Computed values

## D03 Ta3W
GGA-PBEsol results
mean atomic volume: 17 Å³/atom

## CsSc3Te4 (P63/mmc)
r²SCAN results
elongation ratio of the Wulff shape: 1
flatness of the crystal's equilibrium form: 1.223
area fraction of the dominant facet family in the Wulff shape: 34 %
Wulff-shape surface energy Σγ_hkl A_hkl/ΣA_hkl: 0.43 J/m^2
formation energy of a 5 nm nanoparticle: -1.261 eV per atom
sphericity Ψ of the equilibrium particle shape: 0.91

## MgCdGe2As4 (I-4)
r²SCAN results
shear elastic modulus: 30 GPa
modulus of elasticity in tension: 78 GPa

## Li3In2 (R-3m)
r²SCAN results
bulk modulus: 34 GPa

## CeNi3In6 (Pmmn)
r²SCAN results
remark: the magnetic order is undecided
maximum on-site magnetic moment: 1.04 μ_B
saturation magnetic polarisation Js: 0.00 T
absolute value of the spin polarization at EF: 0.00 %
lowest energy among non-FM spin configurations, referenced to FM: -1 meV per magnetic atom

## Cu8Ga7NbO16 (P1)
r²SCAN results
mean atomic volume: 12 Å³/atom

## HfNb4Sb4 (I4/m)
r²SCAN results
formation energy per atom: -0.4 eV per atom

## gamma-CoV2O6 (P-1), (120) surface
r2SCAN+U results
remark: perhaps lowered by a distortion
surface energy γ: 0.7 J/m^2

## (0001) LiSnN surface (P63mc)
r2SCAN+rVV10 results
remark: may be polar
surface energy γ: 1.0 J/m^2

## Cu2HfIn (P63/mmc)
r²SCAN results
ρ_calc: 10.68 g cm⁻³
E_compound − E_competing phases: -11 meV per atom
cohesive energy Ec: 4.37 eV per atom
N(EF): 0.31 per eV per atom

## Mg2PdAg (P4/mmm), (001) surface, slab: large
the study of adsorption in BEEF-vdW (on RPBE's structures) results
standard deviation of the hydrogen adsorption energy over the BEEF-vdW ensemble: 0.15 eV
Bayesian error estimate for the CO adsorption energy (BEEF-vdW): 0.12 eV
BEEF-vdW error estimate for the adsorption energy of H relative to that of CO: 0.11 eV

## (001) Ir3Zn surface (Imm2)
r²SCAN results
surface energy γ: 2.2 J/m^2

## Ni7GeC32O32 (R3), NSP calculation
r2SCAN+rVV10 results
ρ_calc: 1.97 g cm⁻³
cohesive energy Ec: 5.80 eV per atom
N(EF): 0.31 per eV per atom

## (010) black phosphorus surface (Cmce)
r2SCAN+rVV10 results
surface energy γ: 0.2 J/m^2

## Mn2Ir (Cmcm), (021) surface
r²SCAN results
work function Φ: 3.7 eV

## SbTeSe4 (P2/m)
r2SCAN+D4 results
mean atomic volume: 27 Å³/atom

## (103) La2Pt4AlSi3 surface (P-4m2)
r²SCAN results
surface energy γ: 1.3 J/m^2

## NdMg3 (Fm-3m)
r²SCAN results
formation energy per atom: -0.1 eV per atom

## Ta5Al3C (P63/mcm), F at an interstitial site
r²SCAN results
binding energy Eb of one inserted F atom: 0.58 eV
change in cell volume induced by one extra fluorine atom: 10.1 Å^3
change in the cell's net magnetic moment due to a single fluorine interstitial: 0.00 μ_B

## KLiTe (P4/nmm)
r²SCAN results
mean atomic volume: 30 Å³/atom
observed: volume = 30.12 Å³/atom (diffraction)

## BaSn3O4 (P-3m1)
r2SCAN+rVV10 results
self-trapping energy of the hole polaron: 0.06 eV
STH level depth: 0.69 eV
depth of the self-trapped hole level on O: 0.00 eV

## YFe2Ga (Pmma), neutral Y vacancy
r²SCAN results
change in total supercell magnetisation on introducing a vacancy: 0.77 μ_B

## (0001) RbYTe2 surface (P63/mmc), slab: large
the study of adsorption in HSE06+D4 (starting from r2SCAN+rVV10's structures) results
ΔE_ads(CO) at the HSE06-D4 level: -0.35 eV

## LiNi2Cu3 (R-3m)
r2SCAN+rVV10 results
ρ_calc: 8.02 g cm⁻³
E_compound − E_competing phases: 30 meV per atom
cohesive energy Ec: 3.95 eV per atom
N(EF): 0.48 per eV per atom

## HgTaTe2 (R-3m)
r2SCAN+rVV10 results
total magnetic moment per atom: 0.0 μB per atom

## CaPbI4 (C2/m)
HSE06+D3 results
calculated bandgap energy: 3.3 eV

## PrPdSnH2 (P63/mmc)
r²SCAN results
remark: 4f moments left out
total magnetic moment per atom: 0.0 μB per atom

## (10-10) Pt2Si3 surface (P63/mmc)
r²SCAN results
work function Φ: 4.9 eV

## ScCo2Ge (Fm-3m)
r²SCAN results
formation energy per atom: -0.4 eV per atom

## (010) LiB6C surface (Amm2)
r2SCAN+rVV10 results
ionisation energy: 4.0 eV

## (010) Hf3Pd4As4 surface (Immm)
r²SCAN results
surface energy γ: 0.8 J/m^2

## Zr6C2N (P-3m1)
r²SCAN results
bulk modulus: 132 GPa